Simulation summary

r²SCAN predicts that BeZn7Te8 [Amm2] has a lattice parameter a of 8.571 Å, a unit-cell edge length b of 8.567 Å and a lattice parameter c of 12.10 Å.
GGA-PBEsol predicts that a (100) film of CuBiO3 (about 10 Å thick (on the ordered crystal's own axes)) has a lattice parameter a of 5.290 Å, a unit-cell edge length b of 7.002 Å, an average nearest-neighbour interatomic distance of 1.933 Å and a z_max − z_min of the atomic positions of 8.013 Å.
r²SCAN gives HfPd6Zn5 [Cmmm] a lattice parameter a of 4.079 Å, a unit-cell edge length b of 12.14 Å, a lattice parameter c of 7.077 Å, a ρ of 10.84 g cm⁻³, an average nearest-neighbour interatomic distance of 2.653 Å and a shortest interatomic distance d_min of 2.632 Å.
r²SCAN gives Y2Rh2In [C2/m] a lattice parameter a of 9.317 Å, a unit-cell edge length b of 5.888 Å and a lattice parameter c of 4.396 Å.
r²SCAN gives Sn_V in LiVSe2 [R3m] (1 in 7) a lattice parameter a of 3.647 Å, a lattice parameter c of 20.00 Å, an average nearest-neighbor distance at the 6-coordinate dopant site of 2.822 Å and a lattice volume change on a per-atom basis of 13.22 %.
r²SCAN gives Ag substituting for Sr in Sr2SnO4 [P42/ncm] (1 in 8) a lattice parameter a of 5.744 Å, a lattice parameter c of 12.52 Å, an average nearest-neighbor distance at the 7-coordinate dopant site of 2.643 Å and a lattice volume change on a per-atom basis of -0.864 %.
r²SCAN predicts that Cl_O in Ba2TiMoO6 [I4/mmm] (1 in 18) has a lattice parameter a of 5.796 Å, a lattice parameter c of 8.047 Å, an average nearest-neighbor distance at the 2-coordinate dopant site of 2.312 Å and a lattice volume change on a per-atom basis of 4.160 %.
r²SCAN predicts that Bi_Cd in ordered Mg0.25Cd0.25Zn0.5O [R3m] (1 in 4) has a lattice parameter a of 3.288 Å, a lattice parameter c of 33.55 Å, an average nearest-neighbor distance at the 4-coordinate dopant site of 2.243 Å and a lattice volume change on a per-atom basis of 1.667 %.
r²SCAN gives As_Si in hexagonal yttrium disilicide (1 in 24) a lattice parameter a of 4.091 Å, a lattice parameter c of 3.982 Å, an average nearest-neighbor distance at the 3-coordinate dopant site of 2.508 Å and a lattice volume change on a per-atom basis of 0.888 %.
r²SCAN predicts that Au5Ag2Cu [I4/mmm] has a lattice parameter a of 4.045 Å, a lattice parameter c of 16.37 Å, a ρ of 15.68 g cm⁻³, an average nearest-neighbour interatomic distance of 2.839 Å and a shortest interatomic distance d_min of 2.832 Å.
r²SCAN gives Zn substituting for Si (site 3 of 3) in Pd4GeSi3 [Pm] (1 in 12) a lattice parameter a of 5.674 Å, a unit-cell edge length b of 3.413 Å, a lattice parameter c of 6.237 Å, an average nearest-neighbor distance at the 8-coordinate dopant site of 2.656 Å and a lattice volume change on a per-atom basis of -0.084 %.
r²SCAN gives O_N (site 2 of 4) in ordered Sc0.875Al0.125N [R-3m] (12.5% O) a lattice parameter a of 3.142 Å, a lattice parameter c of 61.78 Å, an average nearest-neighbor distance at the 6-coordinate dopant site of 2.267 Å and a lattice volume change on a per-atom basis of 0.158 %.
r²SCAN gives Ru4Rh [P-3m1] a lattice parameter a of 2.704 Å and a lattice parameter c of 21.38 Å.
r²SCAN predicts that Ca substituting for La (8-fold site) in SrMg4La5 [P4/mmm] (1 in 20) has a lattice parameter a of 4.018 Å, a lattice parameter c of 21.42 Å, an average nearest-neighbor distance at the 8-coordinate dopant site of 3.450 Å and a lattice volume change on a per-atom basis of 0.153 %.
r²SCAN predicts that Se substituting for O in ZnAl2O4 spinel [Fd-3m] (1 in 16) has a lattice parameter a of 8.239 Å, an average nearest-neighbor distance at the 4-coordinate dopant site of 2.312 Å and a lattice volume change on a per-atom basis of 6.053 %.
r²SCAN predicts that ordered Hg0.4Zn0.6S0.6Se0.4 [R3m] has a lattice parameter a of 3.991 Å and a lattice parameter c of 50.40 Å.
HSE gives vysotskite (palladium(II) sulfide) a lattice parameter a of 6.452 Å and a lattice parameter c of 6.616 Å. As measured, it has a = 6.44, c = 6.64 Å (PdS type).
r²SCAN predicts that NaMgSb [P4/nmm] has a lattice parameter a of 4.640 Å and a lattice parameter c of 7.641 Å. Experimentally, it has a = 4.653 Å.
r²SCAN predicts that Cl substituting for Se in wurtzite MgSe [P63mc] (1 in 18) has a lattice parameter a of 4.222 Å, a lattice parameter c of 6.841 Å, an average nearest-neighbor distance at the 4-coordinate dopant site of 2.646 Å and a lattice volume change on a per-atom basis of 0.822 %.
r²SCAN predicts that Hf8CN4 [R-3m] has a lattice parameter a of 6.414 Å and a lattice parameter c of 15.78 Å.
r²SCAN gives GeSi7C7Sn [Pmm2] a lattice parameter a of 3.136 Å, a unit-cell edge length b of 6.622 Å and a lattice parameter c of 9.201 Å.
r²SCAN gives Ta2IrB2 [P4/mbm] a lattice parameter a of 5.729 Å and a lattice parameter c of 3.648 Å.
r²SCAN predicts that Au5Cu3Sn8 [P-3m1] has a lattice parameter a of 4.284 Å and a lattice parameter c of 21.39 Å.
r²SCAN predicts that AlB2-type yttrium diboride has a lattice parameter a of 3.301 Å, a lattice parameter c of 3.863 Å, a ρ of 5.036 g cm⁻³, an average nearest-neighbour interatomic distance of 2.175 Å and a shortest interatomic distance d_min of 1.906 Å. In experiments on YB2 (P6/mmm), a = 3.29, c = 3.835 Å (AlB2 type) and the density is 5.07 g/cm³ (AlB2 type, calculated from lattice constants, X-ray density).
r2SCAN+D3(BJ) gives ScBiSe3 [R3m] a lattice parameter a of 3.983 Å and a lattice parameter c of 28.75 Å.
r²SCAN predicts that Zr_Zn in chalcopyrite zinc tin arsenide (1 in 8) has a lattice parameter a of 5.918 Å, a lattice parameter c of 11.86 Å, an average nearest-neighbor distance at the 4-coordinate dopant site of 2.601 Å and a lattice volume change on a per-atom basis of 2.617 %.
r²SCAN gives Bi substituting for Sn in antiperovskite Yb3SnO [Pm-3m] (1 in 8) (remark: doubtful) a lattice parameter a of 4.761 Å and an average nearest-neighbor distance at the 12-coordinate dopant site of 3.404 Å.
r²SCAN predicts that ordered TaW0.5Mo0.5 [Fm-3m] has a lattice parameter a of 6.442 Å.
r²SCAN predicts that Zr2RuPt3Si4 [P-4m2] has a lattice parameter a of 3.913 Å and a lattice parameter c of 10.44 Å.
r²SCAN gives Mg4Pt2GaGe [P-6m2] a lattice parameter a of 4.368 Å, a lattice parameter c of 8.543 Å, a ρ of 7.407 g cm⁻³, an average nearest-neighbour interatomic distance of 2.666 Å and a shortest interatomic distance d_min of 2.522 Å.
GGA-PBEsol predicts that a (001) slab of PtNi2 (about 11 Å thick) has a lattice parameter a of 3.631 Å, a unit-cell edge length b of 3.631 Å, an average nearest-neighbour interatomic distance of 2.499 Å and a z_max − z_min of the atomic positions of 9.033 Å.
r²SCAN predicts that TaGe [P213] has a lattice parameter a of 5.109 Å.